Ba$_{2}$CdB$_{6}$O$_{12}$ in R$\bar{3}$, rhombohedral was studied in vdW-DF2 (remark: doubtful: it includes the strain energy of another functional's geometry), where its formation energy from the elements equals -2.9 eV per atom.

Within PBE+U, EuCu$_{9}$Si$_{4}$ in I4/mcm, tetragonal is found to have a volume of 14 Å³/atom.

Within DFT-r2SCAN, PbHgS2 in R-3m is found to have a volume of 24 Å³/atom.

Within DFT-PBE, CoTi$_{2}$ in Fm$\bar{3}$m, cubic is found to have a D(E) averaged from about 0.2 eV below to about 0.2 eV above E$_{F}$ of 1.004 states/eV per atom.

zinc-blende cadmium sulfide (under biaxial strain of -1.5% in the (110) plane) was studied in Stillinger-Weber (force field), where its volume equals 24 Å³/atom. When unstrained CdS (F-43m) is measured, the volume is 24.81 Å³/atom (diffraction).

CaMg2Bi2 in P-3m1 (+1.5% uniaxial strain along [0001]) was studied in DFT-r2SCAN, where its CBM effective mass equals 0.07 m_e.

LiAlO$_{2}$ (lithium aluminate) in P6$_{3}$/mmc, hexagonal was studied in DFT-PBE, where its volume equals 10 Å³/atom. Experimentally, LiAlO2 (P41212) has a volume of 10.43 Å³/atom (345 K, diffraction).

Within DFT-r2SCAN, an atomically thin sheet of Sn$_{2}$S$_{3}$Se (uniaxial ε = +6% along the shortest lattice translation) is found to have a CBM depth below vacuum of 5.6 eV.

Within PBE+D3(BJ), InSbTe$_{3}$ in R3m, rhombohedral (-1% uniaxial strain parallel to [11$\bar{2}$0]) is found to have a strain energy of 0.462 meV per atom and a uniaxial stress σ (positive in tension) of -0.466 GPa.

Within DFT-PBE, CoAgGe$_{2}$ in Pmn2$_{1}$, orthorhombic is found to have a volume of 17 Å³/atom.

Within PET-MAD-S 1.6 (machine-learned potential), epsilon-Au$_{3}$In (+0.8% uniaxial strain parallel to [100]) is found to have a volume of 19 Å³/atom. Experiment gives unstrained Au3In (Pmmn) a volume of 17.98 Å³/atom (diffraction).

Within MACE-MPA-0 (machine-learned potential), TiSiC$_{2}$ in P6$_{3}$mc, hexagonal is found to have a wavenumber of the lowest-lying optical phonon at the Brillouin zone centre (negative if imaginary) of 115.9 cm^-1.